[vdW-DF-C09] tetragonal MgTe3Zn2 [No. 119]: cell volume per atom = 30.7 Å³/atom
[PET-OMAD-S (machine-learned potential)] cubic S3Sc4Se [No. 221]: cell volume per atom = 17.7 Å³/atom
[DFT-PBE] KF [Fm-3m]: cell volume per atom = 19.9 Å³/atom; vs measured: volume 19.11 Å³/atom (diffraction)
[DFT-PBEsol] aluminum antimonide, -1.5% uniaxial strain along [110]: cell volume per atom = 28.9 Å³/atom; vs measured: unstrained AlSb (F-43m): volume 28.86 Å³/atom (diffraction)
[rigid-ion Morse (force field)] tetragonal zirconium dioxide, at 5 GPa (remark: doubtful: this method may have relaxed the cell to another structure than the given one): cell volume per atom = 10.8 Å³/atom; vs measured: ZrO2 (P42/nmc) at ambient pressure: volume 11.16 Å³/atom (diffraction)
[TPSS] half-Heusler lithium zinc arsenide [No. 216], -3% biaxial strain in the (001) plane: cell volume per atom = 16.6 Å³/atom
[DFT-PBEsol] tetragonal GeS2 [I-42d]: cell volume per atom = 23.4 Å³/atom; vs measured: volume 22.88 Å³/atom (diffraction)
[DFT (r2SCAN)] hcp cadmium metal [No. 194], +0.75% biaxial strain in the (10-10) plane: cell volume per atom = 22.0 Å³/atom; vs measured: unstrained Cd (P63/mmc): volume 21.59 Å³/atom (diffraction)